Crystal & Symmetry & Case & Theory & Remark & Result & measured \\
\hline
monoclinic SiGe$_5$P$_6$ & Cm & - & r2SCAN+D3(BJ) & - & a 6.241 Å; lattice constant b 10.81 Å; lattice constant c 7.910 Å; volumetric mass density 3.723 g/cm³; average nearest-neighbor distance 2.309 Å; ∠(a, c) of the conventional cell 105.2 deg & - \\
rhombohedral Ga$_5$P$_2$As$_2$Sb & R3m & (10$\bar{1}$0)-plane biaxial strain: +1% & r2SCAN meta-GGA & - & out-of-plane strain ε$_⊥$ for the (10$\bar{1}$0) orientation -0.539 % & - \\
HfMnGa & I4mm & - & DFT (PBEsol) & - & volumetric mass density 11.15 g/cm³; average nearest-neighbor distance 2.623 Å; a 3.198 Å; lattice constant c 8.827 Å; mean bond length between the Hf site and its 14 nearest neighbours 2.894 Å & - \\
tetragonal YCuNiGe$_2$ & I$\bar{4}$m2 & - & PET-OMat-S (machine-learned potential) & - & atomic volume 17 Å³/atom & - \\
orthorhombic SbTaO$_4$ & Pnc2 & - & DFT (PBEsol) & - & atomic volume 13 Å³/atom & SbTaO4 (Pnna): volume 13.37 Å³/atom (diffraction) \\
NbRu2Al & Fm-3m & +1.5% uniaxial strain along [111] & HSE06 hybrid DFT & doubtful & computed VBM–CBM gap 0.2 eV & - \\
Hf3SSe2Te3 & P3m1 & -3% biaxial strain in the (0001) plane & rVV10 & doubtful & elastic strain energy 17.80 meV/atom & - \\
trigonal WVC$_2$ & P31m & - & HSE06 hybrid DFT & - & wavenumber of the lowest-lying optical phonon at the Brillouin zone centre (negative if imaginary) 117.9 cm^-1 & - \\
Mg4ZnO5 & R3m & - & DFT (PBEsol) & - & atomic volume 12 Å³/atom & - \\
rhombohedral AlB$_3$As$_4$ & R3m & - & PET-MAD-S 1.6 (machine-learned potential) & without LO-TO splitting & ω$_{max}$(Γ) 670 cm^-1 & - \\
rhombohedral NbTa$_2$C$_2$ & R$\bar{3}$m & - & DFT (PBEsol) & - & heat of formation -0.7 eV/atom & - \\
rhombohedral LuLiSTe & R$\bar{3}$m & - & DFT (PBEsol) & - & static dielectric constant ε$_0$ 14 & - \\